DFT results

rVV10 gives Al2Ga2Te5S (space group Cm) (remark: doubtful: the cells may differ in a second way, such as a distortion that only some of them made, so their differences needn't come from the stated change) a maximum zone-centre phonon frequency ω_max of the modelled cell of 341.6 cm⁻¹. DFT-r2SCAN gives GaInB2N4 (space group R3m) (remark: without LO-TO splitting) a highest-frequency Γ mode without LO–TO splitting of 1187 cm⁻¹. PET-OMat-S (machine-learned potential) predicts that Ba2GeSe4 (space group P21/m) has a volume of 33 Å³/atom. In experiments on it, the volume is 30.72 Å³/atom (diffraction). DFT (LDA) gives TaN2F4 (space group P-1) (cell parameters taken from VN2F4) a calculated bandgap energy of 0.0 eV.